With GGA-PBEsol, we obtain for MgZnO2 in R-3m, No. 166 a bulk modulus of 173 GPa. With PET-OMAD-S (machine-learned potential), we obtain for InBNP in R3m a bulk modulus of 131 GPa. With MACE-MPA-0 (machine-learned potential), we obtain for InB2N2P in I-4m2, No. 119 (remark: doubtful: it relaxed to a cell whose proportions differ from the given one's by over 8%) a bulk modulus of 163 GPa. Experimentally, La2O3 (P-3m1) has a bulk modulus of 102 GPa (powder, high-pressure X-ray diffraction). With PET-OMAD-S (machine-learned potential), we obtain for A-type La2O3 (at a pressure of 2 GPa) (remark: doubtful: it relaxed to a cell whose proportions differ from the given one's by over 8%) a bulk modulus of 109 GPa. Calculations on delafossite ScCuO2 in R-3m, No. 166 with GGA-PBEsol yield a bulk modulus of 149 GPa. In the lab, unstrained ZnO (wurtzite, P63mc) shows a bulk modulus of 139 GPa (low-temperature limit). Calculations on zinc-blende ZnO (biaxial ε_∥ = +2.25%, (001) plane) with GGA-PBEsol yield a bulk modulus of 140 GPa. Experiment gives Li2S (Fm-3m) at ambient pressure a bulk modulus of 41 GPa. Calculations on antifluorite Li2S in Fm-3m, No. 225 (at a pressure of 15 GPa) with PET-OMAD-S (machine-learned potential) yield a bulk modulus of 87 GPa. Calculations on RbO3Br in R3m, No. 160 with PET-OMAD-S (machine-learned potential) yield a bulk modulus of 19 GPa. Calculations on K5Na3S4 in P-43m, No. 215 with PET-OMAD-S (machine-learned potential) yield a bulk modulus of 23 GPa. Calculations on Pb2SnS2Se in I4/mmm, No. 139 with GGA-PBEsol yield a bulk modulus of 58 GPa. With GGA-PBEsol, we obtain for Al4AsN3 in P-43m, No. 215 a bulk modulus of 147 GPa. With PET-OMat-S (machine-learned potential), we obtain for ScInN2 in R3m, No. 160 a bulk modulus of 127 GPa. Calculations on rock-salt YAs in Fm-3m, No. 225 with r²SCAN yield a bulk modulus of 82 GPa. With GGA-PBEsol, we obtain for Sc4AsP3 in Pm-3m a bulk modulus of 101 GPa. As measured, Na2O (Fm-3m) has a bulk modulus of 55.6 GPa (synchrotron powder X-ray diffraction in a diamond anvil cell). With GGA-PBE, we obtain for Na2O in Fm-3m a bulk modulus of 45 GPa. Calculations on Mg2PI in R-3m, No. 166 with GGA-PBEsol yield a bulk modulus of 48 GPa. Calculations on W3Nb2 in R-3m, No. 166 with SevenNet-l3i5 (machine-learned potential) yield a bulk modulus of 247 GPa. With PET-OMat-S (machine-learned potential), we obtain for TiRuAgAl in I-4m2, No. 119 a bulk modulus of 155 GPa. Calculations on zinc-blende SiGe with PET-OMAD-S (machine-learned potential) yield a bulk modulus of 77 GPa. With Stillinger-Weber (force field), we obtain for CdZn2Se2Te in P3m1, No. 156 a bulk modulus of 63 GPa. As measured, Pt (Fm-3m) has a bulk modulus of 278 GPa. With GGA-PBEsol, we obtain for Pt in Fm-3m, No. 225 a bulk modulus of 293 GPa. With PET-MAD-S 1.6 (machine-learned potential), we obtain for Ba2MgWS6 in Fm-3m, No. 225 a bulk modulus of 66 GPa. Calculations on Ba4Se3O in Pm-3m with GGA-PBEsol yield a bulk modulus of 44 GPa. With PET-OMat-S (machine-learned potential), we obtain for Ca2PBr in R-3m a bulk modulus of 34 GPa. Calculations on maldonite (Au2Bi) (at a pressure of 6 GPa) with PET-OMAD-S (machine-learned potential) yield a bulk modulus of 154 GPa. With GGA-PBEsol, we obtain for AgAlS2 in P3m1, No. 156 (under uniaxial strain of +0.75% in the [0001] direction) a bulk modulus of 86 GPa. With PET-MAD-S 1.6 (machine-learned potential), we obtain for AlTaCN in P3m1, No. 156 a bulk modulus of 203 GPa. Calculations on Cd2HgS2Se in I-4m2 with GGA-PBEsol yield a bulk modulus of 58 GPa. With GGA-PBEsol, we obtain for Ca3Al2Si2 in Immm, No. 71 a bulk modulus of 52 GPa. Calculations on MgPb3Se4 in Pm-3m, No. 221 with PET-OMat-S (machine-learned potential) yield a bulk modulus of 49 GPa. In experiments on LiF (NaCl structure, Fm-3m) at ambient pressure, the bulk modulus is 67.1 GPa (298 K, adiabatic). Calculations on LiF in Fm-3m (at 5 GPa) with PET-OMAD-S (machine-learned potential) yield a bulk modulus of 87 GPa. With GGA-PBEsol, we obtain for MgAgSb in F-43m a bulk modulus of 67 GPa.